intermetallic Sr₂Pt₄GaAl₃ [P4̄m2]
functional: DFT-r2SCAN
volume: 19.7 Å³ per atom

intermetallic La₂In₃Al₂ [C2/m]
functional: DFT-r2SCAN
volume: 25.9 Å³ per atom

intermetallic TiNbAuAl [Pmmm]
functional: DFT-r2SCAN
volume: 16.6 Å³ per atom

sodium barium mercury fluoride Na₄BaHg₃F₁₂ [Im3̄]
functional: DFT-r2SCAN
volume: 14.5 Å³ per atom

intermetallic ScCoRuAl [F4̄3m]
functional: DFT-r2SCAN
volume: 14.2 Å³ per atom

Ac6NpO12 [R-3]
functional: r²SCAN+U
volume: 18.2 Å³ per atom

Nd₂Te₄O₁₁ [C2/c]
functional: DFT-r2SCAN
volume: 15.5 Å³ per atom
experiment: volume 15.18 Å³/atom (diffraction)

intermetallic BaNi₂Bi₂ [C2/m]
functional: DFT-r2SCAN
volume: 24.7 Å³ per atom

potassium scandium selenide KScSe₄ [P4/nbm]
functional: r²SCAN+rVV10
volume: 24.7 Å³ per atom

copper oxide Cu₂O [Cmcm]
functional: DFT-r2SCAN
volume: 13.1 Å³ per atom
experiment: Cu2O (Pn-3m): volume 12.97 Å³/atom (diffraction)

strontium cobalt rhodium silicide SrCoRhSi₂ [I4̄m2]
functional: DFT-r2SCAN
volume: 17.3 Å³ per atom

intermetallic Ba₂CaAu₄Sn₃ [P4̄m2]
functional: DFT-r2SCAN
volume: 27.1 Å³ per atom

intermetallic Hf₂Pd₃Au₄ [C2/m]
functional: DFT-r2SCAN
volume: 16.9 Å³ per atom

intermetallic SmTl [P4/mmm]
functional: DFT-r2SCAN
volume: 28.1 Å³ per atom
experiment: volume 27.63 Å³/atom (diffraction)

intermetallic Cu₇Zn₄Ga [P1̄]
functional: DFT-r2SCAN
volume: 12.4 Å³ per atom

indium zirconium sulfide InZr₅S₈ [C2/m]
functional: DFT-r2SCAN
volume: 22.1 Å³ per atom

intermetallic La₂NiAu₃Al₄ [P4̄m2]
functional: DFT-r2SCAN
volume: 20.1 Å³ per atom

titanium niobium gallium nitride TiNbGaN [P6̄m2]
functional: DFT-r2SCAN
volume: 13.4 Å³ per atom

lithium europium niobium nitride Li₃Eu₂NbN₄ [C2/c]
functional: DFT-r2SCAN
volume: 13.8 Å³ per atom

Rb6SnCl8 [R-3]
functional: r²SCAN+rVV10
volume: 33.0 Å³ per atom

KTl(SeH)2 [I4/m]
functional: DFT-r2SCAN
volume: 23.3 Å³ per atom

ZnH₂P₂O₇ [C2/c]
functional: DFT-r2SCAN
volume: 10.1 Å³ per atom

C₁₂H₁₂CuN₈ [P1̄]
functional: r²SCAN+rVV10
volume: 9.7 Å³ per atom

francium cadmium arsenide Fr₄CdAs₂ [R3̄m]
functional: r²SCAN+rVV10
volume: 48.7 Å³ per atom